crystal	symmetry	functional	remark	result	measured
cubic Zn2Ge3O8	P4332, #212	HSE06	-	computed minimum direct energy gap 4.63 eV	-
Ba2V2O7	P-1	HSE06	-	computed minimum direct energy gap 5.17 eV	band gap 3.09 eV (powder, UV-visible absorption edge)
CsTbS2	P63/mmc	HSE06	4f levels left out	computed minimum direct energy gap 3.73 eV	-
monoclinic YMoN3	C2/c, #15	HSE06	-	computed minimum direct energy gap 3.20 eV	-
rhombohedral HgCdTe2	R3m, #160	HSE06+D3	-	computed minimum direct energy gap 0.69 eV; ρ 7.05 g/cc	-
rhombohedral Ca4ZrO6	R-3c, #167	HSE06	-	computed minimum direct energy gap 5.19 eV	-
orthorhombic BaCa2RhO5	Immm, #71	HSE06	-	computed minimum direct energy gap 1.62 eV; computed energy gap including spin-orbit interaction 1.62 eV	-
LiCoAsO4	Pnma	r2SCAN+U	-	computed minimum direct energy gap 2.99 eV	-
orthorhombic Cu2MgSiSeS3	Pmn21, #31	HSE06	-	computed minimum direct energy gap 2.81 eV; computed energy gap including spin-orbit interaction 2.77 eV	-
rhombohedral Sb2TeS2	R3m, #160	HSE06+D3	-	computed minimum direct energy gap 0.87 eV; ρ 5.76 g/cc; energy above the convex hull of competing phases 49 meV per atom	-
orthorhombic Hg2CdTe2S	Cmc21, #36	HSE06	-	computed minimum direct energy gap 0.66 eV	-
pyrochlore samarium dititanate	-	HSE06	4f levels left out	computed minimum direct energy gap 4.49 eV	band gap 3.5 eV
kappa-alumina	-	HSE06	-	computed minimum direct energy gap 7.04 eV; ρ 3.78 g/cc; energy above the convex hull of competing phases 25 meV per atom	density 3.72 g/cm³ (κ); Al2O3 (α, R-3c): band gap 8.8 eV (direct)
antifluorite rubidium sulfide	-	HSEsol	-	computed minimum direct energy gap 3.37 eV; ρ 2.99 g/cc; energy above the convex hull of competing phases -373 meV per atom	density 2.91 g/cm³ (cubic, 298 K)
rhombohedral TlBiO3	R3c, #161	r2SCANh	-	computed minimum direct energy gap 2.86 eV; computed energy gap including spin-orbit interaction 2.72 eV; ρ 9.90 g/cc; energy above the convex hull of competing phases 33 meV per atom	-
monoclinic Rb4Hf3S14	C2/c, #15	HSE06	-	computed minimum direct energy gap 2.87 eV	-
rhombohedral SnP2Se6	R3, #146	HSE06	-	computed minimum direct energy gap 1.77 eV; ρ 4.08 g/cc; energy above the convex hull of competing phases -37 meV per atom	-
rhombohedral CsErS2	R-3m, #166	HSE06	4f levels left out	computed minimum direct energy gap 3.69 eV; computed energy gap including spin-orbit interaction 2.94 eV	-
rhombohedral Zn4TeSe3	R3m, #160	HSE06	-	computed minimum direct energy gap 1.52 eV	-
orthorhombic Si2Se	Pmmn, #59	HSE06	-	computed minimum direct energy gap 0.20 eV	-
triclinic SrBiVO5	P-1, #2	HSE06	-	computed minimum direct energy gap 4.19 eV	-
alpha-lithium gallate	R-3m, #166	HSE06	-	computed minimum direct energy gap 6.15 eV; computed energy gap including spin-orbit interaction 5.95 eV; ρ 5.13 g/cc; energy above the convex hull of competing phases 62 meV per atom	LiGaO2 (Pna21): band gap 5.2 eV; LiGaO2 (phase not stated): density 4.187 g/cm³ (single crystal, orthorhombic 2mm)
orthorhombic LiAlTiO4	Imma, #74	r2SCAN+U+rVV10	-	computed minimum direct energy gap 3.26 eV	-
hexagonal LuAuS2	P63/mmc, #194	HSE06	-	computed minimum direct energy gap 2.89 eV	-